DFT results

* Pb2CoCdO4 (space group P4/mmm): DFT (PBE) (remark: doubtful: it includes the strain energy of another functional's geometry) formation energy -0.78 eV/atom
* face-centered cubic Pd: DFT (PBE) atomic volume 15.3 Å³ per atom [expt.: volume 14.71 Å³/atom (diffraction)]
* Cu2ScGaO4 (space group P-3m1): DFT-LDA (remark: doubtful) reciprocal of the direction-averaged inverse hole effective mass 1.336 m_e
* MnWSb2 (space group P-3m1), at 6 GPa: DFT (PBE) magnetic moment 0.57 μ_B/atom
* VNbS4 (space group P-6m2): MACE-MPA-0 (machine-learned potential) (remark: doubtful: it includes the strain energy of another functional's geometry) formation energy -0.91 eV/atom
* Al2AsSb (space group P3m1): DFT (PBE) (remark: doubtful: the gap is so narrow that the bands may be inverted) reciprocal of the direction-averaged inverse hole effective mass 0.200 m_e
* CdZn2Te3 (space group I-4m2): PET-MAD-S 1.6 (machine-learned potential) atomic volume 30.6 Å³ per atom
* PdAg3 (space group I4/mmm), -1.5% uniaxial strain along [001]: DFT (PBE) unit cell dimension a 4.149 Å, c-axis length 7.937 Å, theoretical density 10.45 g/cc, mean nearest-neighbor separation 2.871 Å, shortest Ag–neighbor distance in the first coordination shell 2.871 Å, longest Ag bond length in the first coordination shell 2.934 Å